Computed values

Calculations on Al3CuNiPtZr3 (P-6, no. 174) with MACE-MPA-0 (machine-learned potential) yield an atomic volume of 16.9 Å³ per atom.
With DFT-PBEsol, we obtain for GePb4Te5 (Immm, no. 71) an atomic volume of 31.9 Å³ per atom.
Calculations on the La-Y-Au compound LaY4Au (P4/mmm, no. 123) with SevenNet-0 (machine-learned potential) yield an atomic volume of 30.5 Å³ per atom.
Calculations on Rb2Te (rubidium telluride) (P4/nmm, no. 129) with PET-OMAD-S (machine-learned potential) yield an atomic volume of 45.8 Å³ per atom.
Calculations on Cu2MgS2SiTe2 (C2, no. 5) with WC yield an atomic volume of 22.4 Å³ per atom.
Calculations on MgCo2Al3 (P4/mmm) with DFT (r2SCAN) yield an atomic volume of 13.7 Å³ per atom.
With HSE06+D3(BJ), we obtain for NbSnS2Se2 (P-6m2) an atomic volume of 20.6 Å³ per atom.
With DFT (LDA), we obtain for CaTl2Te4 (calcium thallium telluride) (Cccm, no. 66) an atomic volume of 32.9 Å³ per atom.
With optPBE-vdW, we obtain for CrTaAs2 (chromium tantalum arsenide) (P-3m1, no. 164) an atomic volume of 17.6 Å³ per atom.
Calculations on the Sc-Pd-Al compound Sc2PdAl6 (P-3m1, no. 164) with DFT-PBEsol yield an atomic volume of 17.4 Å³ per atom.
With MACE-MPA-0 (machine-learned potential), we obtain for Cu3Ag3O2 (copper silver oxide) (P1, no. 1) an atomic volume of 13.4 Å³ per atom.
Calculations on GeMg2Si (Amm2, no. 38) with DFT (r2SCAN) yield an atomic volume of 19.1 Å³ per atom.
Calculations on NiSn4 (I4/mmm) (+2.4% biaxial strain in the (001) plane) with MACE-MPA-0 (machine-learned potential) yield an atomic volume of 25.2 Å³ per atom.
Experimentally, Si (Fd-3m) has a volume of 20.02 Å³/atom (298 K, diffraction). With HISS, we obtain for Si an atomic volume of 19.9 Å³ per atom.
When TaPd2 (Immm) is measured, the volume is 15.36 Å³/atom (diffraction). With optPBE-vdW, we obtain for the Ta-Pd compound TaPd2 (Immm, no. 71) an atomic volume of 16.0 Å³ per atom.
Calculations on Mg2CdZnO4 (magnesium cadmium zinc oxide) (R-3m, no. 166) with DFT-PBEsol yield an atomic volume of 10.3 Å³ per atom.
Calculations on K4H3Br (Pmmm) with PET-MAD-S 1.6 (machine-learned potential) yield an atomic volume of 27.1 Å³ per atom.
With vdW-DF-cx, we obtain for FrKI2 (R-3m) an atomic volume of 51.2 Å³ per atom.
With DFT-PBEsol, we obtain for B4GaN4P (R3m, no. 160) an atomic volume of 8.0 Å³ per atom.
Calculations on GeMg2Sn (I4/mmm, no. 139) with DFT (LDA) yield an atomic volume of 20.6 Å³ per atom.
With DFT (r2SCAN), we obtain for As4HgSc4Se (R3m, no. 160) an atomic volume of 28.5 Å³ per atom.
With r²SCAN+SOC, we obtain for Zr3TiTa4Si4 (zirconium titanium tantalum silicide) (Amm2, no. 38) an atomic volume of 17.8 Å³ per atom.
Calculations on the Ta-Pt compound TaPt (Cmcm, no. 63) with PET-OMAD-S (machine-learned potential) yield an atomic volume of 16.2 Å³ per atom.
With SG4, we obtain for MgCd2ZnTe4 (magnesium cadmium zinc telluride) (Amm2, no. 38) an atomic volume of 32.3 Å³ per atom.